First-principles data

formula & symmetry & case & theory & remark & result & experiment \\
\hline
TiNbRu2 & P4/mmm & +2% biaxial strain in the (001) plane & PBE & - & mean density of states in a window of roughly ±0.2 eV centred on E_F 0.979 states/eV per atom; Fermi-surface average of v_F 3.291 10⁵ m/s; elastic strain energy 9.608 meV per atom; average in-plane stress (tensile positive) 5.417 GPa & - \\
β-gallium(II) sulfide & No. 194 & (0001) in-plane biaxial strain of +1.5% & LDA & - & volume per atom 21.1 Å^3/atom & unstrained GaS (P63/mmc): volume = 21.57 Å³/atom (diffraction) \\
cubic perovskite strontium stannate & - & at 7.5 GPa & PBE & - & a-axis length 4.048 Å; mass per unit volume 6.368 g/cm³; mean NN distance 2.192 Å; shortest Sn nearest-neighbor distance 2.024 Å & SrSnO3 (orthorhombic, Pnma) at ambient pressure: density = 6.56 g/cm³ (powder, X-ray density) \\
GeTiO4 & Cmmm & - & PBEsol & - & volume per atom 9.9 Å^3/atom & - \\
WMoS2Se2 & P-6m2 & -1% biaxial strain in the (0001) plane & r2SCAN+D3(BJ) & without LO-TO splitting & highest Γ-point phonon frequency 468 1/cm & - \\
wurtzite cadmium selenide & - & under biaxial strain of +2.4% in the (0001) plane, other dimensions fixed & PBE & - & lowest zone-center optical phonon frequency (negative if imaginary) 38.51 1/cm & - \\
tetragonal ScGaAl2N4 & No. 111 & shear strain of +0.75% between the [001] and [100] directions & LDA & - & elastic strain energy 0.224 meV per atom; tangential stress 0.840 GPa & - \\
Te2MoO9 & Cmmm & at 5 GPa & PBE0@PBE & - & calculated bandgap energy 2.52 eV & - \\
niningerite (magnesium sulfide) & - & (001) in-plane biaxial strain of -2% & LDA & - & m_e* 0.34 mₑ & - \\
cubic Cs2CuF6 & No. 225 & - & vdW-DF-cx & - & net magnetic moment μ 0.11 Bohr magnetons per atom & - \\
In4TeSeS2 & - & 2D slab & B3LYP+D3(BJ)-ATM & - & calculated smallest valence-to-conduction band gap at the same k-point 2.347 eV & - \\
orthorhombic YSc4N5 & No. 71 & (001) in-plane biaxial strain of -1.6% & r2SCAN & - & elastic strain energy 9.569 meV per atom; average in-plane stress (tensile positive) -7.753 GPa & - \\